DFT results

magnesite (MgCO3) by vdW-DF-cx -> formation energy per atom -2.14 eV per atom [experiment: formation enthalpy -1095.8 kJ/mol (298 K)]
WOCl4 in I4, on the r2SCAN+rVV10 structure by diffusion Monte Carlo -> E_coh 3.90 eV per atom
tetragonal BaTiO3 in P4mm, on the r2SCAN structure by r2SCAN0 -> calculated electronic band gap 4.36 eV [experiment: band gap 3.3 eV (perovskite, approximate)]
Na6Si3OS8 in P21/c by HSE06 -> calculated smallest valence-to-conduction band separation at the same k-point 4.63 eV
TaFe2 in P63/mmc by revTPSS -> formation energy per atom -0.21 eV per atom [experiment: formation enthalpy -57.8 kJ/mol]
CeCo3B2 in P6/mmm by r2SCAN+rVV10 -> net magnetic moment μ 0.00 μB/atom
anglesite (PbSO4) by PBEsol -> formation energy per atom -1.52 eV per atom [experiment: formation enthalpy -218.5 kcal/mol (291 K)]
brucite Mg(OH)2 in P-3m1 by r²SCAN -> length of lattice vector a 3.144 Å, lattice parameter c 4.676 Å [experiment: a = 3.147, c = 4.769 Å (brucite, 299 K, X-ray diffraction)]
2H-MoSe2 by rVV10 -> bulk modulus B_0 49 GPa [experiment: bulk modulus 45.7 GPa]
monoclinic GeP in C2/m, on the r2SCAN+rVV10 structure by an optimally tuned hybrid with spin-orbit coupling -> calculated smallest valence-to-conduction band separation at the same k-point 1.25 eV [experiment: band gap 0.9 eV]
LaIn3 in Pm-3m by RPBE -> length of lattice vector a 4.854 Å [experiment: a = 4.732 Å]
FeSO4 in Pnma by r2SCAN+D4 -> spin contribution to the Fe magnetic moment 3.38 Bohr magnetons [experiment: FeSO4 (CrVO4 type, Cmcm): ordered moment 4.1 μB (for Fe)]
NH4Cl phase III by PBE0 -> calculated smallest valence-to-conduction band separation at the same k-point 7.12 eV
Pr2Te4O11 in C2/c by r²SCAN -> formation energy per atom -1.95 eV per atom
NaCl-type TmTe, 4f electrons in the valence by HSE06 -> calculated smallest valence-to-conduction band separation at the same k-point 0.81 eV [experiment: band gap 0.35 eV]
Rb5Li6B11O22 in C2 by r2SCAN+D3 -> formation energy per atom -2.53 eV per atom
rhombohedral AgTaO3 in R3c, on the r2SCAN structure by HSE06 with spin-orbit coupling -> calculated smallest valence-to-conduction band separation at the same k-point 3.42 eV
defect chalcopyrite HgGa2S4 by rev-vdW-DF2 -> formation energy per atom -0.57 eV per atom
NbSe3 in P21/m by r2SCAN0 -> formation energy per atom -0.83 eV per atom
ferroelectric LiNbO3 in R3c by PBE0 -> length of lattice vector a 5.132 Å, lattice parameter c 13.843 Å [experiment: a = 5.148 Å (trigonal, single crystal)]
BaSm2ZnO5 in Pnma by r²SCAN (remark: of the electrons alone, at long wavelengths) -> refractive index 2.08, birefringence 0.0282
corundum-type V2O3 by r2SCAN+D3 -> bulk modulus B_0 209 GPa [experiment: bulk modulus 175 GPa (karelianite, isothermal, high-pressure XRD)]
InSb by HSE06+D3 -> calculated electronic band gap 0.60 eV [experiment: band gap 0.18 eV (zincblende, 298 K)]
BaMnO3 in P63mc by vdW-DF-cx -> formation energy per atom -2.49 eV per atom